According to MEAM (force field), A15 PdV<sub>3</sub> ([111] axis strained uniaxially by +1.5%) has an energy relative to the unstrained cell of 1.738 meV/atom and a uniaxial stress, positive in tension of 2.607 GPa.
At the BEEF-vdW level, ZnAg<sub>2</sub>La (C2/c, No. 15) shows a density of states within about 0.2 eV of the Fermi level of 0.520 states/eV per atom.
According to PBEsol, LiRbGeF<sub>6</sub> (P312, No. 149) has a shear modulus (Hill average) of 14.08 GPa, a Young's modulus (Hill average) of 36.49 GPa, an elastic constant C11 of 51.45 GPa, an elastic constant C12 of 21.48 GPa and an elastic constant C13 of 18.72 GPa.
According to PBEsol, NiCo<sub>2</sub>Fe<sub>3</sub> (P-3m1, No. 164) has a formation energy of 0.03 eV per atom.
According to HSE06, CaRb<sub>2</sub>Br<sub>4</sub> (I4/mmm, No. 139) has a calculated band gap of 5.23 eV.
According to r2SCAN+D3(BJ), C<sub>10</sub>H<sub>10</sub>Cl<sub>4</sub>N<sub>2</sub>Pt (C2/m, No. 12) (at 3 GPa) has a longest distance from C to its first shell of neighbours of 1.462 Å and a change in volume of -10.31 %.
At the SCAN level, Hg<sub>3</sub>Ni<sub>2</sub>Zr (P6/mmm, No. 191) shows a density of states within about 0.2 eV of the Fermi level of 0.731 states/eV per atom.
According to PBEsol, CuRu<sub>5</sub>W<sub>2</sub> (Amm2, No. 38) has a volume of 13.6 Å³ per atom.
At the PBEsol level, SnCdAg<sub>2</sub>SSe<sub>3</sub> (Amm2, No. 38) shows a formation energy of -0.25 eV per atom.
According to r2SCAN, In3BAl2Sb6 (Pmm2) has a density of 5.242 g/cm³, a mean distance to the nearest neighbour of 2.600 Å, a lattice constant a of 4.374 Å, a lattice constant b of 13.17 Å, a lattice constant c of 6.267 Å and a mean distance from the B site to its 4 nearest neighbours of 2.414 Å.
According to HSE06, LiVPtZn (F-43m) (remark: doubtful: a missing or small moment may come from starting with too little spin, or none) has a formation energy of -0.44 eV per atom.
At the HSE06 level, CrV<sub>2</sub>Ti (Immm, No. 71) shows a calculated band gap of 0.00 eV.
At the TM level, Mn2Rh3As (P-3m1) shows a density of states within about 0.2 eV of the Fermi level of 0.471 states/eV per atom, a spin polarisation near the Fermi level of 26.95 % and a largest spin moment on one atom of 3.767 μB.
According to PET-OMat-S+D3(BJ) (machine-learned potential), AlIrNbLi (F-43m, No. 216) has a formation energy of -0.70 eV per atom.
At the r2SCAN level, Ag<sub>3</sub>Ni<sub>5</sub> (Fmmm, No. 69) ([100] axis strained uniaxially by -3.6%) shows a volume of 12.9 Å³ per atom.
In experiments on ZnMgO2 (alloy, P63mc), the band gap is 4.5 eV (film). At the evGW@r2SCAN level, ZnMgO<sub>2</sub> (I-42d, No. 122) (biaxial ε<sub>∥</sub> = +0.75%, (001) plane) shows a calculated band gap of 5.04 eV.
At the vdW-DF2 level, Mg6S5Se (C2/m) (remark: without LO-TO splitting) shows a highest zone-center phonon frequency of 343 cm⁻¹.
According to vdW-DF2, Cu<sub>5</sub>Al (P2/m, No. 10) has a density of states within about 0.2 eV of the Fermi level of 0.297 states/eV per atom.
According to r2SCAN, Ag<sub>3</sub>TeSe<sub>4</sub> (C2/m, No. 12) (C2/m site ordering, fraction of unlike pairs = 42%) has a density of states within about 0.4 eV of the Fermi level of 0.425 states/eV per atom.
At the PBEsol level, Ti<sub>4</sub>Pb<sub>2</sub>O<sub>9</sub>F<sub>2</sub> (C2/m, No. 12) ((010)-plane biaxial strain: +2%, cell clamped out of plane) shows a hole mass (harmonic mean over directions) of 3.131 m_e and a mean in-plane stress, positive in tension of 4.522 GPa.
According to GAM, PbBa<sub>4</sub>Br<sub>10</sub> (I4/m, No. 87) has a volume of 39.6 Å³ per atom.
According to TM, Mg8Ag6AlSn (I4/mmm) (remark: doubtful: it includes the strain energy of another functional's geometry) has a formation energy of -0.13 eV per atom.
Experiment gives ZnTe (F-43m) a volume of 28.22 Å³/atom (diffraction). According to r2SCAN+D4, zinc telluride (R3m, No. 160) has a volume of 28.2 Å³ per atom.
According to PBEsol+D3, ZnLi<sub>2</sub>GeS<sub>4</sub> (Fmm2, No. 42) (remark: doubtful: it includes the strain energy of another functional's geometry) has an energy relative to the I-4 order of 18.52 meV/atom.
According to optPBE-vdW, Cd<sub>2</sub>Pt<sub>2</sub>Mg<sub>3</sub> (R-3m, No. 166) has a calculated band gap of 0.00 eV.
According to r2SCAN, Cu3In2Ge (Amm2) has a formation energy of 0.19 eV per atom.
At the rev-vdW-DF2 level, Ga<sub>5</sub>AlN<sub>5</sub>As (P-6m2, No. 187) shows a volume of 14.5 Å³ per atom.
According to HSE06, NiSn<sub>2</sub>SrF<sub>8</sub> (P2/m, No. 10) (with the lattice vectors of SrCo<sub>2</sub>NiF<sub>8</sub>) has a net magnetic moment of 0.17 μB per atom.
At the Stillinger-Weber (force field) level, Zn2HgTe3 (P1) shows a lowest optical phonon at the zone centre (negative if imaginary) of 30.14 cm⁻¹.
At the r2SCAN level, ZnPdY<sub>2</sub>O<sub>6</sub> (R-3, No. 148) shows a formation energy of -2.43 eV per atom.
At the mTASK level, RuMnV<sub>4</sub> (P4/mmm, No. 123) (under +1.5% shear between [100] and [001]) shows a density of states within about 0.2 eV of the Fermi level of 0.542 states/eV per atom.
According to TM, AlTi<sub>2</sub>Ru<sub>6</sub>Nb<sub>3</sub> (Immm, No. 71) (remark: doubtful: the average over energy may be far from the value at the Fermi level itself, and can even change the other way) has a density of states within about 0.4 eV of the Fermi level of 0.813 states/eV per atom.